Formula	Space group	Case	lab value	Theory	Remark	Total magnetic moment per atom [μB/atom]
VTe2	-	sheet	-	GGA-PBE	doubtful	0.30
NiFe	Pm-3m	P = 5 GPa	Fe0.5Ni0.5 (alloy, Fm-3m) at ambient pressure: saturation moment per atom 1.69 μB (experimental value quoted from Swartzendruber et al.)	LDA	-	1.65
NaNdO₂	I4₁/amd	-	-	PBEsol+U	not the ground state; doubtful: the cell isn't fully relaxed	0.75
Na2MnSnO4	Pmn21	-	-	PBE+U	-	0.62
FePt₂Ni	P4/mmm	P = 1.5 GPa	-	GGA-PBEsol	-	1.18
CoRuNi	P3m1	-	-	vdW-DF-cx	-	0.00
MgMnSc₄Se₈	F-43m	-	-	GGA-PBE	-	0.36
ReWS₃Se	P3m1	-	-	HSE	-	0.13
IrRhCo₂	R-3m	-	-	revTPSS	-	1.00
CoAg	P-6m2	-	-	LDA	-	0.84
MnNiP₂S₆	C2	-	-	LDA	-	0.30
Sr2GeMnO6	P-3m1	-	-	HSE03	not the ground state	0.30